Simulation summary

TaSn2Se6 (space group C2/m)
functional: LDA
density of states within about 0.2 eV of the Fermi energy: 0.230 states/eV per atom

ordered PbMg0.5Zn0.5Te2 (space group Pm)
functional: LDA
m_e*: 0.49 m0

C11H7N (space group P2_1), +2.25% biaxial strain parallel to (001)
functional: rVV10
hole eff. mass (directional harmonic avg.): 2.975 m0
E_strain: 0.662 meV atom⁻¹
mean biaxial stress (tension positive): 0.415 GPa

Ca2In (space group Pnma), +2% biaxial strain in the (001) plane
functional: PBEsol
average volume per atom: 31.7 A^3/atom
experiment: unstrained Ca2In (Pnma): volume = 32.53 Å³/atom (diffraction)

MgZn2Bi2 (space group P-3m1)
functional: r²SCAN
average volume per atom: 25.3 A^3/atom

NbReS3Se (space group P3m1)
functional: r2SCAN+rVV10
enthalpy of formation: -0.71 eV per atom

BaCa3S4 (space group Cmmm), P-1 order
functional: r²SCAN
average volume per atom: 25.7 A^3/atom

TaNbCo4 (space group P-3m1)
functional: HSE06
remark: doubtful
average volume per atom: 13.5 A^3/atom

K2CaH4 (space group I4/mmm)
functional: SevenNet-0 (machine-learned potential)
compression modulus: 20 GPa

Ti2Ag3 (space group Cmcm)
functional: r²SCAN
density of states within about 0.2 eV of the Fermi energy: 0.516 states/eV per atom
electron spin polarization in an energy window around E_F: -3.05 %
maximum site-projected spin moment: 0.910 Bohr magnetons
ΔE relative to I4/mmm: -55.74 meV atom⁻¹

RuCo2Ni2Si10 (space group R3m), -2.4% biaxial strain parallel to (0001)
functional: HISS
theoretical band gap: 0.00 eV

Nb (space group Im-3m), strained +3.6% in shear between [110] and [001]
functional: GFN1-xTB (tight binding)
E_strain: 2.669 meV atom⁻¹
τ_shear: 1.400 GPa

In3ScO6 (space group R-3), same cell size and shape as Y3ScO6
functional: r²SCAN
C13: 73.54 GPa
C33: 148.7 GPa
C44: 63.91 GPa
Poisson's ratio ν_H in the Hill approximation: 0.289
longitudinal wave velocity of the polycrystalline aggregate: 5.606 km s⁻¹
polycrystalline transverse sound velocity: 3.054 km s⁻¹

YOI (space group R-3m)
functional: r2SCAN+D3(BJ)
hole eff. mass (directional harmonic avg.): 0.711 m0

HfWS3Se (space group R3m), on the lattice of TiWS3Se
functional: rVV10
density of states within about 0.2 eV of the Fermi energy: 0.250 states/eV per atom

Ti3Ag2Al (space group P4/mmm)
functional: PBEsol
compression modulus: 126 GPa

Cd3SeTe2 (space group P-3m1), same cell size and shape as Sn3SeTe2
functional: PBEsol
density of states within about 0.4 eV of the Fermi energy: 0.402 states/eV per atom

Ti6Cr7 (space group R-3m)
functional: PBEsol
unit-cell parameter a: 4.764 Å
unit-cell edge length c: 26.78 Å
crystal density: 6.161 g/cm^3
average nearest-neighbor distance: 2.494 Å

CdInGaGeN4 (space group I-4), -3% uniaxial strain along [100]
functional: LAK
hole eff. mass (directional harmonic avg.): 0.354 m0

Ta4VMn5 (space group P4/mmm)
functional: HSE06
density of states within about 0.2 eV of the Fermi energy: 0.182 states/eV per atom

Ag2TiS2Te (space group Cmc2_1)
functional: r²SCAN
enthalpy of formation: -0.61 eV per atom

Ag3Mn3VSe8 (space group R-3m)
functional: PET-OMat-S (machine-learned potential)
average volume per atom: 21.1 A^3/atom

K2TiWN4 (space group I-4)
functional: r²SCAN
C13: 44.68 GPa
C33: 81.13 GPa
C44: 23.44 GPa
Poisson's ratio ν_H in the Hill approximation: 0.302
longitudinal wave velocity of the polycrystalline aggregate: 4.758 km s⁻¹
polycrystalline transverse sound velocity: 2.532 km s⁻¹

Au6In2Ge (space group C2/m)
functional: r²SCAN
enthalpy of formation: -0.06 eV per atom